Calculated properties

- Cu2CdSiS4 (Pmn21): LDA lattice parameter along the a axis 7.463 Å, b lattice parameter 6.326 Å, unit-cell parameter c 6.131 Å [experiment: a = 7.609, b = 6.481, c = 6.249 Å (single crystal, 296 K, single-crystal XRD, on the paper's own axes)]
- chalcopyrite silver aluminium diselenide, based on the r2SCAN crystal structure: G0W0@PBE theoretical minimum direct band gap 2.32 eV [experiment: band gap = 2.7 eV (powder, diffuse reflectance)]
- rock-salt rubidium iodide (Fm-3m): BLYP rigidity modulus μ of the isotropic aggregate 4.52 GPa, Young's modulus (isotropic average) 11.4 GPa, isotropic Poisson's ratio 0.262, elastic stiffness coefficient c11 17.6 GPa, elastic stiffness coefficient c12 3.2 GPa, elastic stiffness coefficient c13 3.2 GPa [experiment: shear modulus = 5 GPa, Young's modulus = 13 GPa (polycrystal, 298 K), Poisson's ratio = 0.303 (isotropic average of measured elastic constants), C11 = 25.6 GPa (single crystal, 298 K, adiabatic), C12 = 3.82 GPa (cubic, single crystal, 300 K)]
- lithium fluoride: optB88-vdW lattice parameter along the a axis 4.025 Å [experiment: a = 4.01 Å]
- Sc5Ga3 (P63/mcm): r²SCAN+rVV10 ΔH_f -0.6 eV per atom [experiment: formation enthalpy = -475.2 kJ/mol (powder, 298 K, direct synthesis calorimetry)]
- L12 FePd3: LDA lattice parameter along the a axis 3.788 Å [experiment: a = 3.853 Å (AuCu3 type, partially ordered, 9% Pd on Fe sites, X-ray powder diffraction)]
- lithium azide (C2/m): r²SCAN+D3, Reuss's bound, as under hydrostatic pressure incompressibility 37 GPa [experiment: bulk modulus = 19.1 GPa (equation of state)]
- BiVO2(SeO3)2 (P21/c): GGA-PBEsol lattice parameter along the a axis 6.800 Å, b lattice parameter 7.123 Å, unit-cell parameter c 27.094 Å, ∠(a, c) 90.50 degrees